Calculated properties

* Sc3AlO6 (space group R-3), on the lattice of AlIn3O6: LDA electron band mass 2.45 m_e
* Cu2 K1 Se4 V1 (space group Ama2), biaxially strained by -1% in the (100) plane: PBEsol (remark: doubtful) electron band mass 2.67 m_e
* 3R-MoS2 (space group R3m), +2.25% shear strain between [0001] and [11-20]: GLLB-SC (remark: doubtful: the result may have an error that comes from the set-up or the analysis) electron band mass 0.62 m_e; vs expt.: MoS2 (P63/mmc): electron mass 0.85 m_e (approximate, electron-doped surface layer, density of order 1e13 cm-2, ARPES)
* Ga1 N6 Sc5 (space group P-6m2): PBE electron band mass 0.53 m_e
* S3 Sn1 Sr1 (space group Pnma), +4.5% strain applied along the [100] axis: PBE electron band mass 0.56 m_e
* Nb1 O5 V1 (space group Cm), biaxially strained by -1.5% in the (001) plane: PBEsol electron band mass 1.43 m_e
* hydrogen (H) (space group Cmmm), +2.25% shear deformation between [010] and [100]: LDA (remark: doubtful: this method may have relaxed the cell to another structure than the given one) electron band mass 0.48 m_e
* Ba1 Cu2 O2 (space group I41/amd): LDA+U electron band mass 0.35 m_e
* ordered TiPtGe0.5Si0.5 (space group R3m), biaxially strained by +2% in the (11-20) plane: PW91 (remark: doubtful) electron band mass 0.52 m_e
* Ge1 Pb3 Se4 (space group Cm), pressure: 3 GPa: vdW-DF-cx electron band mass 0.19 m_e
* HfZrSiGeO8 (space group I-4m2): mBJ (remark: doubtful) electron band mass 2.77 m_e
* Bi1 Nb1 O6 Sn2 (space group Amm2): AM05 electron band mass 0.57 m_e
* As2O2Te (space group R3m): rev-vdW-DF2 (remark: doubtful: the gap is so narrow that the bands may be inverted) electron band mass 0.24 m_e
* ordered Mg0.5Cd0.5GeO2 (space group P4mm): PBE electron band mass 0.79 m_e
* Au1 H1 O1 (space group Aem2), biaxially strained by -1.6% in the (100) plane: r²SCAN+D3(BJ) electron band mass 0.68 m_e
* MgCoO2 (space group Pmn21): r²SCAN+rVV10 (remark: not the ground state) electron band mass 0.32 m_e
* Sn4S5Se3 (space group Cm), -2.4% biaxial strain in the (001) plane, other dimensions held: PBEsol (remark: doubtful: the gap is so narrow that the bands may be inverted) electron band mass 0.28 m_e
* C7 Ge1 (space group P-43m), biaxially strained by +0.5% in the (001) plane: r2SCAN electron band mass 0.41 m_e
* titanium dioxide (TiO2) (space group P3221), biaxially strained by -1.5% in the (0001) plane: GFN1-xTB (tight binding) electron band mass 2.20 m_e; vs expt.: unstrained TiO2 (anatase, I41/amd): electron mass 1 m_e (smallest effective mass, slightly oxygen-deficient)
* zinc metasilicate (ZnSiO3) (space group C2/m), -1.5% strain applied along the [010] axis: GLLB-SC electron band mass 0.39 m_e
* In3 S1 Se2, 2D sheet: r2SCAN electron band mass 0.22 m_e
* WO3 (space group P4/nmm), -3% biaxial strain in the (001) plane: PBE (remark: doubtful) electron band mass 0.26 m_e; vs expt.: unstrained WO3 (P21/c): electron mass 0.9 m_e (298 K, approximate value)
* ZrSnS3Se (space group P3m1), +0.75% biaxial strain in the (0001) plane: rev-vdW-DF2 electron band mass 0.58 m_e
* Cd1 Pb3 S4 (space group Pmmm): revPBE (remark: doubtful: the gap is so narrow that the bands may be inverted) electron band mass 0.30 m_e
* Al1 B2 N2 P1 (space group Cm): LDA electron band mass 0.56 m_e
* ordered In0.25Sc0.75N (space group Pmm2), biaxially strained by +1% in the (001) plane: PBE (remark: doubtful) electron band mass 0.38 m_e
* ordered W0.5Mo0.5Se2 (space group P-6m2): GLLB-SC electron band mass 0.55 m_e
* ordered Si0.25Ge0.75O2 (space group Immm): PBEsol electron band mass 0.28 m_e
* MgZn5O6 (space group R3): PBE electron band mass 0.19 m_e
* Ge3Si3N8 (space group R3): PBE electron band mass 0.36 m_e
* In5 N6 Sc1 (space group P31m): r2SCAN electron band mass 0.15 m_e
* tetragonal SrTiO3 (space group I4/mcm), -3% biaxial strain in the (001) plane: PBE (remark: doubtful) electron band mass 0.71 m_e; vs expt.: unstrained SrTiO3 (I4/mcm): electron mass 1.5 m_e (single crystal, quantum oscillations)